First-principles data

Ni-Co-Ru compound Ni$_2$Co$_3$Ru$_5$ (Amm2), ordered, space group Amm2, 30% unlike pairs; MACE-MPA-0 (machine-learned potential); V/N: 13 Å3/atom
ordered Hf$_{0.75}$Ti$_{0.25}$TaSi (Amm2), under biaxial strain of +1% in the (001) plane; PBEsol; V/N: 17 Å3/atom
calcium gold zinc antimonide Ca$_3$Au$_2$Zn$_2$Sb$_4$ (P-3m1); PET-MAD-S 1.6 (machine-learned potential); V/N: 26 Å3/atom
sodium lanthanum bismuth selenide Na$_2$LaBiSe$_4$ (P2/m); r2SCAN; V/N: 28 Å3/atom
Ru-Ag-Cu-Ni compound Ru$_4$Ag$_2$CuNi$_5$ (Cm), ordered, space group Cm, 33% unlike pairs; PET-OMat-S (machine-learned potential); V/N: 13 Å3/atom
RuOCl$_2$ (Immm); optB88-vdW; V/N: 19 Å3/atom
Pb2Ti4O9F2 (C2/m), +1% biaxial strain in the (010) plane; PBEsol; V/N: 12 Å3/atom
platinum nickel silicide PtNiSi (P4/nmm); r2SCAN; V/N: 13 Å3/atom
La-Ni-In compound La$_2$Ni$_2$In (P4/mbm), under biaxial strain of +2.4% in the (100) plane; LDA; V/N: 21 Å3/atom
iron gallium germanide Fe$_6$GaGe$_2$ (P-62m); PBEsol; V/N: 12 Å3/atom
Mg4Zn3CdSe8 (C2), +1.5% uniaxial strain along [001]; PBEsol; V/N: 25 Å3/atom
ErIrSi3 (I4mm), -1.6% uniaxial strain along [001]; PBEsol; V/N: 17 Å3/atom
lanthanum nickel copper silicide La$_2$Ni$_4$CuSi$_3$ (P-4m2), under biaxial strain of -1% in the (110) plane; SevenNet-0 (machine-learned potential); V/N: 16 Å3/atom
KMg3CdP3 (Pmm2); r2SCAN; V/N: 24 Å3/atom
rubidium manganese antimonide RbMnSb (P4/nmm); rMS-RPBEl (remark: not the ground state); V/N: 35 Å3/atom; vs experimental value: volume = 31.60 Å³/atom (diffraction)
Hf6C3N (C2); PET-OMAD-S (machine-learned potential); V/N: 14 Å3/atom